First-principles data

According to rev-vdW-DF2, SiSe$_2$ (Pa-3) has an atomic volume of 19.8 Å^3/atom. In the lab, SiSe2 (Ibam) shows a volume of 28.28 Å³/atom (diffraction).

According to DFT (r2SCAN), Zr$_2$GeSi$_3$ (C2) has an atomic volume of 17.0 Å^3/atom.

According to DFT-PBEsol, the tantalum niobium phosphide TaNb$_2$P$_3$ (I4/mmm) (external pressure of 4 GPa) has an atomic volume of 15.5 Å^3/atom.

According to DFT-PBEsol, the cesium mercury bismuth fluoride Cs$_2$HgBiF$_6$ (Fm-3m) (external pressure of 3 GPa) has an atomic volume of 20.5 Å^3/atom.

At the EAM (force field) level, hcp Ta (remark: doubtful: it relaxed to a cell whose proportions differ from the given one's by over 8%) shows an atomic volume of 17.7 Å^3/atom. In experiments on Ta (P-421m), the volume is 18.41 Å³/atom (diffraction).

At the rSCAN level, Y2ScInN4 (P2/m) shows an atomic volume of 13.3 Å^3/atom.

According to rev-vdW-DF2, PbSiCSn (P3m1) has an atomic volume of 20.9 Å^3/atom.

At the rev-vdW-DF2 level, the tantalum tungsten telluride TaWTe$_4$ (P-6m2) shows an atomic volume of 26.2 Å^3/atom.

At the DFT (LDA) level, the iron nickel boride FeNiB$_2$ (Pmn2$_1$) ((001)-plane biaxial strain: -2%) shows an atomic volume of 7.4 Å^3/atom.

According to DFT-PBEsol, Mg$_3$Sb$_2$As$_2$P$_2$ (Cmm2) (uniaxial strain ∥ [010]: -0.5%) has an atomic volume of 26.5 Å^3/atom.

According to DFT-PBEsol, BiCrO3 (P4mm) (at 6 GPa) has an atomic volume of 11.3 Å^3/atom. In the lab, BiCrO3 (C2/c) at ambient pressure shows a volume of 11.79 Å³/atom (130 K, diffraction).

At the PET-MAD-S 1.6 (machine-learned potential) level, the Cu-Bi compound CuBi (P6$_3$/mmc) (uniaxial strain ∥ [1-100]: +3.6%) shows an atomic volume of 21.4 Å^3/atom.